Computed values

| crystal | space group | system | measured | functional | volume [Å³/atom] |
|---|---|---|---|---|---|
| CdZnGe2As4 | I-4 | - | - | HSE06 hybrid DFT | 24 |
| L12 PtNi3 | - | ε_[110] = +1.5%, uniaxial | - | optPBE-vdW | 12 |
| ScBi3Sb2S9 | P3m1 | - | - | r2SCAN+D3(BJ) | 25 |
| Ga2TeS | P4/mmm | - | - | GGA-PBEsol | 21 |
| beta-manganese dioxide | P42/mnm | -0.75% (001) biaxial strain | unstrained MnO2 (P42/mnm): volume = 9.25 Å³/atom (diffraction) | MACE-MPA-0 (machine-learned potential) | 10 |
| Nb2C (diniobium carbide) | Pnma | - | - | r2SCAN meta-GGA | 14 |
| Cs2SrSe2O8 | R-3m | - | - | HSE06 hybrid DFT | 18 |
| MoSe2 (molybdenum diselenide) | C2/m | - | - | rVV10 | 22 |